Computed values

Calculations on Sn4FeAl2O in P-3m1 with SevenNet-l3i5 (machine-learned potential) yield a mean atomic volume of 19.3 A^3/atom.

With DFT (LDA), we obtain for PbSe3 in P21/m a mean atomic volume of 27.3 A^3/atom.

With hybrid DFT (HSE06), we obtain for Hf2Sn in I4/mmm (+3% isotropic strain within the (001) plane) a mean atomic volume of 22.6 A^3/atom.

Calculations on C22H14N2 in P21/c (at 2 GPa) with HSE06+D3 yield a mean atomic volume of 8.4 A^3/atom. Experimentally, C22H14N2 (P21/c) at ambient pressure has a volume of 9.59 Å³/atom (293 K, diffraction).

With r²SCAN+D3(BJ), we obtain for ZrNiAs in Cmcm a mean atomic volume of 16.6 A^3/atom.

Calculations on Cd4MnPd5 in P4/mmm with SevenNet-l3i5 (machine-learned potential) (remark: not the ground state) yield a mean atomic volume of 17.2 A^3/atom.

Calculations on AuAg8 in I4/mmm (+1% isotropic strain within the (001) plane) with DFT (PBEsol) yield a mean atomic volume of 16.7 A^3/atom.

Calculations on Ba2CaUO6 in Fm-3m with DFT (r2SCAN) yield a mean atomic volume of 16.5 A^3/atom.

With sX-LDA, we obtain for Rb2TeCl4I2 in I4/m a mean atomic volume of 32.7 A^3/atom.

Calculations on beta-InSe in P63/mmc ([0001] axis strained uniaxially by -1%) with HSE06+D3 yield a mean atomic volume of 30.0 A^3/atom.

With vdW-DF-cx, we obtain for Ba3Sc2HfO9 in P-3m1 (-1% biaxial strain in the (0001) plane) a mean atomic volume of 14.3 A^3/atom.

With DFT (r2SCAN), we obtain for NbTa8 in I4/mmm a mean atomic volume of 18.1 A^3/atom.

With MACE-MPA-0 (machine-learned potential), we obtain for zircon GdVO4 a mean atomic volume of 14.3 A^3/atom. Experiment gives it a volume of 13.86 Å³/atom (293 K, diffraction).

Calculations on Cd2MnPN4 in Fmm2 with DFT (PBEsol) yield a mean atomic volume of 12.2 A^3/atom.

With DFT (r2SCAN), we obtain for TiTa3Nb2Ru6 in P4mm a mean atomic volume of 15.6 A^3/atom.

Calculations on Zr2CoGe2 in C2/m (under an applied pressure of 5 GPa) with DFT (PBEsol) yield a mean atomic volume of 16.0 A^3/atom.